Computed values

| Crystal | Symmetry | Theory | Result | lab value |
|---|---|---|---|---|
| monoclinic C6H8Mn3O10P2 | P21/c | r2SCAN+rVV10 | volume 11.6 Å³/atom | volume = 11.73 Å³/atom (293 K, diffraction) |
| monoclinic RbAuBr3 | C2/m | r2SCAN+rVV10 | field gradient Vzz (Rb) -0.93 ×10²¹ V/m²; field gradient's asymmetry (Rb) 0.98; quadrupole coupling size (Rb) 3.01 MHz; highest NQR line (Rb) 1.73 MHz | - |
| monoclinic Mg2FeTa2O8 | C2/c | r2SCAN+U | Curie Weiss temperature -0.30 K | - |
| tetragonal Rh2PtZn3 | P4/mmm | r2SCAN | interband ε2 (3 eV) 10; interband ε2 (5 eV) 5.2 | - |
| SrBi2S4 | Cmcm | r2SCAN shifted to the HSE06 gap with spin–orbit coupling | calculated onset above band gap 0.21 eV; onset of direct absorption at 10 per μm 1.85 eV; direct absorption at 589 nm 19 per μm; efficiency of an ideal solar cell 0.5 μm thick by direct absorption 22.5 % | - |
| cubic V6SiSb | Pm-3 | r2SCAN | permittivity at 633 nm (ε1) -3.1; permittivity at 633 nm (ε2) 33 | - |
| orthorhombic EuAu | Pnma | r2SCAN | states at Fermi level with spin-orbit coupling 1.00 per eV per atom | - |
| hexagonal Ca2AgAl3 | P63/mmc | r2SCAN | field gradient Vzz (Al) 0.94 ×10²¹ V/m²; field gradient's asymmetry (Al) 0.01; quadrupole coupling size (Al) 3.34 MHz; highest NQR line (Al) 1.00 MHz | - |
| monoclinic C6H12ClNO3 | P21 | r2SCAN+rVV10 | field gradient Vzz (N) 2.67 ×10²¹ V/m²; field gradient's asymmetry (N) 0.12; quadrupole coupling size (N) 1.32 MHz; highest NQR line (N) 1.03 MHz; field gradient Vzz (Cl) -2.65 ×10²¹ V/m²; field gradient's asymmetry (Cl) 0.82 | - |
| monoclinic Na3PuSb2Te6 | C2/m | r2SCAN+rVV10 | electron density of states mass 8.4 m_e; effective density of conduction states at 300 K 6.1e+20 per cm³; distance to the next conduction band of its spin 0.00 eV; distance to the conduction bottom of the other spin 0.70 eV; hole mass 0.58 m_e; hole density of states mass 1.3 m_e | - |
| glaserite-type Na2BaMg(PO4)2 | P-3m1 | HSE06 | calculated least direct gap 6.91 eV; calculated band gap with spin-orbit coupling 6.88 eV | - |
| orthorhombic CaZn2Ga | Amm2 | r2SCAN | volume 18.9 Å³/atom | - |